DFT results

| Crystal | Symmetry | System | Theory | Remark | Result | measured |
|---|---|---|---|---|---|---|
| ZrTa2W2C5 | Imm2 | - | GGA-PBEsol | - | average DOS within approximately ±0.2 eV of the Fermi level 0.400 states/eV per atom | - |
| InAlGa2O6 | R3 | +3% uniaxial strain along [1-100] | GGA-PBE | - | unit-cell parameter c 13.75 Å; theoretical density 5.894 g/cm³; mean nearest-neighbour (NN) spacing 1.954 Å; minimum first-shell coordination distance d_min of In 2.102 Å; longest In–neighbour distance in the first coordination sphere 2.342 Å | - |
| bcc Fe | - | - | r2SCAN+rVV10 | - | bulk modulus B 179 GPa | bulk modulus = 168.3 GPa (bcc) |
| In2NAs | P-4m2 | - | GGA-PBE | - | a-axis length 3.957 Å; unit-cell parameter c 5.648 Å; theoretical density 5.983 g/cm³; mean nearest-neighbour (NN) spacing 2.360 Å | - |
| Mn2Co3Ni3 | P-4m2 | -1% uniaxial strain along [001] | MEAM (force field) | - | V/N 11.2 Å^3/atom | - |
| hexagonal BaTiO3 | P63/mmc | -3% biaxial strain in the (0001) plane | GGA-PBE | - | εzz (z normal to the (0001) plane) 1.667 % | - |
| open-framework Si (Si24) | Cmcm | -3% biaxial strain in the (100) plane | GGA-PBE | doubtful: the gap is so narrow that the bands may be inverted | electron band mass 0.29 m₀ | unstrained Si (phase not stated): electron mass = 0.19 m_e (lowest value of the anisotropic mass) |
| Hf2ZrCN2 | Imm2 | - | GGA-PBE | - | a-axis length 3.249 Å; lattice constant b 4.588 Å; unit-cell parameter c 9.766 Å; theoretical density 11.14 g/cm³; mean nearest-neighbour (NN) spacing 2.273 Å | - |
| Bi3SbTe6 | R3m | -0.5% biaxial strain in the (0001) plane | GFN1-xTB (tight binding) | - | elastic strain energy 0.278 meV per atom; mean in-plane normal stress in the tension-positive convention -0.296 GPa | - |
| BiSbTe3 | R3m | - | PET-MAD-S 1.6+D3(BJ) (machine-learned potential) | - | V/N 33.9 Å^3/atom | - |
| NaCl-type NbC | - | - | GGA-PBE | - | V/N 11.4 Å^3/atom | volume = 11.16 Å³/atom (diffraction) |
| SnPb2Se2Te | Immm | - | GGA-PBE | - | formation energy from the elements -0.47 eV atom⁻¹ | - |
| 4H-SiC | - | started as P63mc | LDA | - | energy relative to the P3m1 phase -806.6 meV per atom | - |
| CuZnSe2 | Pmc21 | - | SevenNet-l3i5 (machine-learned potential) | - | bulk modulus B 64 GPa | - |
| Ba3ZrPb2O9 | P-3m1 | - | r2SCAN+rVV10 | - | theoretical bandgap 1.46 eV | - |
| Ni | Fm-3m | spins ferromagnetic | AM05 | - | average DOS within approximately ±0.4 eV of the Fermi level 1.596 states/eV per atom; spin polarization around the Fermi energy -67.94 %; maximum local spin moment 0.675 μ_B | Ni (Fm-3m): ordered moment = 0.6 μB (for Ni, reduced to saturation at 0 K) |
| Sc5Al2N7 | R-3m | -1% uniaxial strain along [0001] | GGA-PBE | doubtful: the gap is so narrow that the bands may be inverted | electron band mass 0.30 m₀ | - |
| GeBi4Te7 | P-3m1 | at 4 GPa | B3LYP | doubtful: the step to a band edge, which was taken from another method's bands, may not hold here | theoretical Eg (direct) 0.937 eV | GeBi4Te7 (P-3m1) at ambient pressure: band gap = 0.21 eV (electrical resistivity) |
| VBr2 | P-3m1 | - | LDA | not the ground state | V/N 23.5 Å^3/atom | - |
| AgNiSbCl | R3m | - | LDA | - | formation energy from the elements -0.12 eV atom⁻¹ | - |
| ScIn2GaN4 | P3m1 | +2.4% biaxial strain in the (0001) plane, other dimensions held | GGA-PBE | - | electron band mass 0.12 m₀ | - |
| CdGe2SnO5 | P3m1 | - | HSE | - | theoretical bandgap 0.00 eV | - |
| ordered ZrS1.25Se0.75 | - | two-dimensional crystal, +3.2% biaxial strain in its plane | r²SCAN | - | ionization potential (IP) 6.49 eV | - |
| Pb3Ge5 | Pmm2 | - | LDA | - | average DOS within approximately ±0.2 eV of the Fermi level 0.195 states/eV per atom | - |